Calculated properties

DFT-PBE gives the orthorhombic ScYO3(100) surface (space group Pnma) (5.7 Å film) an ionization potential (IP) of 5.65 eV.

DFT-PBE predicts that the (010) surface of CuSe2 (space group Pnnm) (15.6 Å film) has a theoretical electronic band gap of 0.00 eV. In the lab, bulk CuSe2 (Pa-3) shows a band gap of 0 eV (a metal, no gap).